{"formula": "tetragonal HfVAs", "sg": "I4/mmm", "xc": "r²SCAN", "bulk modulus B_0 [GPa]": 157}
{"formula": "Y2SiTe", "sg": "R-3m", "xc": "r²SCAN", "bulk modulus B_0 [GPa]": 64}
{"formula": "tetragonal Ru2Be2Ga", "sg": "I4/mmm", "xc": "r²SCAN", "bulk modulus B_0 [GPa]": 207}
{"formula": "monoclinic Sc5Co2", "sg": "C2/c", "xc": "r²SCAN", "bulk modulus B_0 [GPa]": 75}
{"formula": "monoclinic Ta3Te4Se2", "sg": "C2/m", "xc": "r²SCAN+D4", "bulk modulus B_0 [GPa]": 33}
{"formula": "monoclinic Pd5Te6", "sg": "C2/m", "xc": "r²SCAN", "bulk modulus B_0 [GPa]": 62}
{"formula": "tetragonal V2FeGe", "sg": "P4_2/mmc", "xc": "r²SCAN", "bulk modulus B_0 [GPa]": 170}
{"formula": "orthorhombic calcium metavanadate", "sg": "Pbcn", "xc": "r²SCAN", "bulk modulus B_0 [GPa]": 111, "experiment": "CaV2O6 (C2/m): bulk modulus 49.1 GPa (powder, high-pressure synchrotron X-ray diffraction)"}
{"formula": "NaPd3Si2", "sg": "Imm2", "xc": "r²SCAN", "bulk modulus B_0 [GPa]": 115}
{"formula": "MgAlCrS4", "sg": "Imma", "xc": "r²SCAN+rVV10", "bulk modulus B_0 [GPa]": 90}
{"formula": "orthorhombic Zr3S", "sg": "Cmcm", "xc": "r²SCAN", "bulk modulus B_0 [GPa]": 123}
{"formula": "CsKGeS3", "sg": "C2/m", "xc": "r²SCAN+rVV10", "bulk modulus B_0 [GPa]": 20}
{"formula": "L21 Fe2VSi", "xc": "r²SCAN", "bulk modulus B_0 [GPa]": 208}
{"formula": "tetragonal rubidium iron tetrafluoride", "sg": "P4/mmm", "xc": "r²SCAN+U", "bulk modulus B_0 [GPa]": 55}
{"formula": "rhombohedral CeThN2", "sg": "R-3m", "xc": "r²SCAN+rVV10", "bulk modulus B_0 [GPa]": 138}
{"formula": "tetragonal AgInGeS4", "sg": "I-4", "xc": "r²SCAN+rVV10", "bulk modulus B_0 [GPa]": 40}
{"formula": "orthorhombic LiBa3Mg", "sg": "Cmcm", "xc": "GGA-PBEsol", "bulk modulus B_0 [GPa]": 12}
{"formula": "monoclinic LiAl2Te3I", "sg": "Cm", "xc": "r²SCAN+rVV10", "bulk modulus B_0 [GPa]": 23}
{"formula": "orthorhombic MgRuO4", "sg": "Cmmm", "xc": "r²SCAN", "bulk modulus B_0 [GPa]": 163}
{"formula": "orthorhombic UCu4Si2", "sg": "Pnnm", "xc": "r²SCAN", "bulk modulus B_0 [GPa]": 125}
{"formula": "orthorhombic HfCrB4", "sg": "Cmmm", "xc": "r²SCAN", "bulk modulus B_0 [GPa]": 257}
{"formula": "monoclinic Ag8Cd4FeSn3Se12S4", "sg": "Cm", "xc": "r²SCAN+rVV10", "bulk modulus B_0 [GPa]": 55}
{"formula": "tetragonal LaZn4Ga3", "sg": "P4/mmm", "xc": "r²SCAN+rVV10", "bulk modulus B_0 [GPa]": 81}
{"formula": "triclinic Ag16PdIn15Te24Se8", "sg": "P1", "xc": "r²SCAN+rVV10", "bulk modulus B_0 [GPa]": 47}